Simulation summary

| Compound | Symmetry | System | experiment | Method | Remark | Result |
|---|---|---|---|---|---|---|
| ZnAl2S4 | - | sheet | - | rev-vdW-DF2 | - | ionization energy 5.07 eV |
| Al4PAsSb2 | R3m | - | - | PBE+D3(BJ) | doubtful: it includes the strain energy of another functional's geometry | formation energy -0.25 eV per atom |
| GeSi13 | R3m | - | - | TPSS | - | theoretical smallest direct gap 1.501 eV |
| In5Sb4Bi | R3m | - | - | PET-OMAD-S+D3(BJ) (machine-learned potential) | - | shear modulus (Hill average) 19.46 GPa; Young's modulus (Hill average) 50.54 GPa; elastic constant C11 71.62 GPa; elastic constant C12 29.10 GPa; elastic constant C13 23.97 GPa; elastic constant C33 79.01 GPa |
| tetragonal BaTiO3 | P4mm | -2.4% biaxial strain in the (110) plane | - | rigid-ion Morse (force field) | doubtful | energy relative to the unstrained cell 16.84 meV/atom; mean in-plane stress, positive in tension -9.088 GPa |
| LuSe | F-43m | - | - | PET-OMAD-S (machine-learned potential) | - | energy relative to the rocksalt structure 310.8 meV/atom |
| Ba3NiAgHg9 | Pmm2 | - | - | GGA-PBE | - | formation energy -0.31 eV per atom |
| TiHfCN | P4/mmm | - | - | revPBE | doubtful: it includes the strain energy of another functional's geometry | formation energy -1.19 eV per atom |
| AuAg2In2 | Aea2 | at 8 GPa | - | r2SCAN meta-GGA | doubtful | density of states within about 0.2 eV of the Fermi level 0.356 states/eV per atom |
| Mo3ReS5Se3 | P3m1 | - | - | r²SCAN+D3(BJ) | - | formation energy -0.77 eV per atom |
| Bi2Sb2Se3Te3 | Cm | -3% uniaxial strain along [010] | - | PBE+D3(BJ) | - | longest distance from Se to its first shell of neighbours 2.897 Å; mean transverse strain 0.993 % |
| TiTaCN | R3m | - | - | DFT-LDA | - | volume 10.1 Å³ per atom |
| GeSiS4 | I-4 | +2% biaxial strain in the (001) plane, other dimensions held | - | GGA-PBEsol | - | mean distance to the nearest neighbour 2.156 Å; shortest distance from Si to its first shell of neighbours 2.139 Å; longest distance from Si to its first shell of neighbours 2.139 Å |
| NiAgCu2 | R3m | - | - | r2SCAN meta-GGA | - | density of states within about 0.2 eV of the Fermi level 0.513 states/eV per atom; mean Fermi velocity 5.666 10⁵ m/s |
| SbBr4 | Cmmm | on the lattice of SbI4 | - | PBEsol+D3(BJ) | - | density of states within about 0.4 eV of the Fermi level 0.636 states/eV per atom |
| InAlN2 | P3m1 | on the lattice of GaAlN2 | Al0.5In0.5N (alloy, wurtzite, P63mc): optical gap = 2.56 eV (film, sputtered on sapphire, degenerate n-type 10^20-10^21 cm-3, Burstein-Moss shifted) | DFT-LDA | - | theoretical smallest direct gap 0.932 eV |
| K2Na2Mn3O6 | P-1 | - | - | r2SCAN meta-GGA | - | magnetic moment 0.00 μB per atom |
| NbWMo2S8 | Pmm2 | at 3 GPa | - | PBE+D3(BJ) | - | volume 16.8 Å³ per atom |
| zinc-blende InP | F-43m | -2% uniaxial strain along [111] | unstrained InP (F-43m): hole mass = 0.56 m_e (300 K) | GGA-PBEsol | - | hole mass (harmonic mean over directions) 0.120 m_e; energy relative to the unstrained cell 3.432 meV/atom; uniaxial stress, positive in tension -2.134 GPa |
| Al4PAs3 | Amm2 | - | - | HSE06@PBE | - | theoretical smallest direct gap 2.086 eV |
| C5SnN8 | I-4 | - | - | GGA-PBEsol | - | volume 8.7 Å³ per atom |
| SnIBr | P4/nmm | - | - | PBE0 | - | theoretical band gap 2.65 eV |
| MnTe2 | P63/mmc | - | MnTe2 (Pa-3): volume = 27.89 Å³/atom (diffraction) | DFT-LDA | doubtful | volume 21.8 Å³ per atom |
| In2PSb | R3m | +1.2% uniaxial strain along [1-100] | - | GGA-PBE | - | theoretical band gap 0.00 eV |